CdSnS<sub>2</sub> (space group P4mm) by rVV10 -> ΔE<sub>f</sub> -0.39 eV atom⁻¹
NaBaCo2F7 (space group Imma) by r2SCAN -> maximum site-projected spin moment 2.750 Bohr magnetons
VSe<sub>2</sub> (space group P-3m1), +1.5% biaxial strain in the (0001) plane by PBE+D3(BJ) -> magnetization M 0.00 μ_B/atom
Pd5GaAs (space group P4/mmm), -1% uniaxial strain along [110] by PBEsol -> lattice parameter along the a axis 3.916 angstrom, lattice parameter c 6.869 angstrom, density ρ 10.67 g/cm³, average nearest-neighbour interatomic distance 2.553 angstrom, shortest Ga–neighbor distance in the first coordination shell 2.739 angstrom, longest Ga bond length in the first coordination shell 2.785 angstrom [observed: unstrained Pd5GaAs (tetragonal, P4/mmm): a = 3.949, c = 6.876 Å]
Mn<sub>4</sub>HgPb (space group P-6m2), +2.4% biaxial strain in the (10-10) plane, other dimensions held by PBEsol -> mean density of states in a window of roughly ±0.2 eV centred on E<sub>F</sub> 0.907 states/eV per atom, spin polarization P close to the Fermi level 14.14 %, maximum site-projected spin moment 3.538 Bohr magnetons, mean biaxial stress (tension positive) 4.185 GPa
LiI (space group P63/mmc) by GLLB-SC -> calculated bandgap 7.01 eV [observed: LiI (Fm-3m): band gap = 6.0 eV]
ScTaO4 (space group Cmc21) by r²SCANh -> calculated lowest direct bandgap 4.769 eV
ordered SnSe<sub>0.5</sub>Te<sub>0.5</sub> (space group R-3m), on the lattice of Ge2SeTe by PBEsol -> average nearest-neighbour interatomic distance 2.833 angstrom, mean Sn-site bond distance (CN = 6) 2.869 angstrom
cubic Cs<sub>3</sub>Sb by WC -> m<sub>e</sub>* 0.15 m_e
HfVO<sub>4</sub> (space group I-4m2) by SevenNet-0 (machine-learned potential) -> cell volume per atom 12.8 Å^3/atom
ordered InP<sub>0.5</sub>As<sub>0.5</sub> (space group P-4m2), +2% uniaxial strain along [001] by LDA -> cell volume per atom 26.4 Å^3/atom
W<sub>3</sub>S<sub>4</sub>Se<sub>2</sub>, nanosheet, -1.2% biaxial strain in its plane by HSE06@PBE (remark: doubtful) -> CBM depth below vacuum 3.00 eV
Hf<sub>2</sub>NbNiSi<sub>4</sub> (space group Pm) by WC -> mean density of states in a window of roughly ±0.2 eV centred on E<sub>F</sub> 0.462 states/eV per atom
zinc-blende SiGe (space group F-43m) by PET-OMAD-S (machine-learned potential) -> S-wave velocity of the polycrystalline material 3.432 km s⁻¹, Debye temperature from elastic wave velocities 409.8 K
NbAs<sub>2</sub> (space group Pa-3) by SCAN -> calculated bandgap 0.00 eV [observed: NbAs2 (C2/m): band gap = 0 eV (a metal, no gap)]
In<sub>5</sub>N<sub>2</sub>P<sub>2</sub>As (space group I-4m2), -2% biaxial strain in the (001) plane by PBEsol -> lattice strain Δd/d<sub>0</sub> of the (001) planes 2.623 %